We ran r2SCAN+D4 on hexagonal AgRh(CO3)2 (No. 176) and found that its volume is 11 Å³ per atom.
We ran r2SCAN+rVV10 on orthorhombic Ta2O4ICl (No. 38) and found that its net magnetic moment is 0.0 μB per atom.
When cubic SnI4 (No. 215) is calculated with rev-vdW-DF2, the net magnetic moment is 0.0 μB per atom.
We ran HSE06 on monoclinic TaNbO2Cl4 (No. 5) and found that its calculated band gap is 1.7 eV.
When monoclinic Pb3(CN2)S2 (No. 12) (gap: HSE06, wavelength: 589, thickness: 500) is calculated with r2SCAN+rVV10 with independent particles and HSE06's gap, at 589 nm, the refractive index at 589 nm, if that lies below the direct gap is 3.32 and the birefringence at 589 nm, if that lies below the direct gap is 0.555.
We ran r²SCAN on tetragonal Ca3Re2N6 (No. 139) and found that its resistivity at 300 K of a square wire 8 nm wide in r2SCAN is 60.6 μΩ cm.
We ran r²SCAN on trigonal TlSbSiO6 (No. 163) and found that its calculated least direct gap is 1.85 eV.
We ran r2SCAN+rVV10 on tetragonal NaInTe2 (No. 140) and found that its volume is 31 Å³ per atom. Experiment gives it a volume of 31.53 Å³/atom (diffraction).
When trigonal Sc2NH2 (No. 164) is calculated with r²SCAN, the volume is 10 Å³ per atom.
We ran r2SCAN+rVV10 on rhombohedral NaLi3Zn2Cl8 (No. 166) and found that its lowest optical vibration at Γ is 76 cm⁻¹, its highest vibration at Γ, with the longitudinal shift is 363 cm⁻¹ and its mean frequency of the polar vibrations is 157 cm⁻¹.
We ran the Bethe-Salpeter equation (on r2SCAN's bands) on ThO2 (Fm-3m) and found that its binding energy of the lowest singlet exciton by the Bethe-Salpeter equation is 0.630 eV, its height of the first bright exciton above the lowest singlet is 183 meV, its total oscillator strength of the first bright exciton is 1.34 per nm³ and its height of the lowest singlet exciton above the lowest triplet is 234.9 meV.
When hexagonal CsPd4Bi5 (No. 187) is calculated with r2SCAN+rVV10, the net magnetic moment is 0.0 μB per atom.
We ran r2SCAN, quasi-harmonic to first order on NbBeB (I41md) and found that its mean linear thermal expansion at 300 K by r2SCAN is 5.4 10⁻⁶/K, its mean linear thermal expansion from 300 to 1000 K by r2SCAN is 7.1 10⁻⁶/K, its mean Grüneisen parameter at 300 K by r2SCAN is 1.41 and its thermal pressure coefficient at 300 K by r2SCAN is 3.72 MPa/K.
We ran HSE06 on orthorhombic CuHgSI (No. 33) and found that its net magnetic moment is 0.0 μB per atom.
We ran r²SCAN on Heusler YAu2In and found that its formation energy is -0.8 eV per atom.
When Y2ZrO5 (P-1) is calculated with r²SCAN, the formation energy is -3.8 eV per atom.